Simulation summary

At the revTPSS level, hunchunite (Au₂Pb) shows a volume of 21 Å³ per atom. As measured, Au2Pb (Fd-3m) has a volume of 20.75 Å³/atom (diffraction).

At the PET-MAD-S 1.6 (machine-learned potential) level, ZrTiSe4 (space group P-4m2) shows a volume of 23 Å³ per atom. Experimentally, ZrTiSe4 (P2/m) has a volume of 23.13 Å³/atom (diffraction).

At the rev-vdW-DF2 level, GeGa₂Te₄ (space group R3̄m) (under biaxial strain of +2.4% in the (0001) plane, other dimensions fixed) (remark: doubtful) shows an elastic strain energy of 9.379 meV atom⁻¹.

At the PBEsol0 level, SnCSi₂O₈ (space group C2) (biaxial ε_∥ = -1.5%, (001) plane) shows a calculated band gap E_g of 5.4 eV.